First-principles data

## MnZrO3 [R-3]
r2SCAN results
formation energy: -2.95 eV per atom

## Cs2ThCl6 [P-3m1]
r2SCAN+rVV10 results
average volume per atom: 32.7 Å³ per atom
lab value: volume = 33.68 Å³/atom (diffraction)

## Li2BaTe2 [I4/mmm]
HSE06 results
calculated smallest direct gap: 2.03 eV

## Cs2RbHgF5 [Cmmm]
r2SCAN results
magnetic moment: 0.00 μB per atom

## CsRuO3 [P6_3/mmc]
HSE06 results
magnetic moment: 0.00 μB per atom

## LiCaSb [Pnma]
r2SCAN results
formation energy: -1.11 eV per atom

## Li2TaSbO6 [R3]
r2SCAN results
formation energy: -2.39 eV per atom

## Ni3VS4 [C2/m]
r2SCAN results
magnetic moment: 0.12 μB per atom

## K2FeAs2 [Ibam]
r2SCAN results
crystallographic density D_x: 3.26 g/cm³
cohesive energy: 2.86 eV per atom
DOS(E_F): 0.461 per eV per atom

## Zr3Ti2Sn3 [P63/mcm]
r2SCAN results
crystallographic density D_x: 7.18 g/cm³
energy relative to competing phases: -43 meV/atom
cohesive energy: 5.12 eV per atom
DOS(E_F): 0.54 per eV per atom

## Na2CaZn3As4 [Imm2]
PBEsol, Reuss's bound at 300 K results
B_R (300 K, PBEsol): 41.1 GPa

## VNi3 [I4/mmm]
r2SCAN results
crystallographic density D_x: 8.66 g/cm³
energy relative to competing phases: 23 meV/atom
cohesive energy: 4.86 eV per atom
DOS(E_F): 0.53 per eV per atom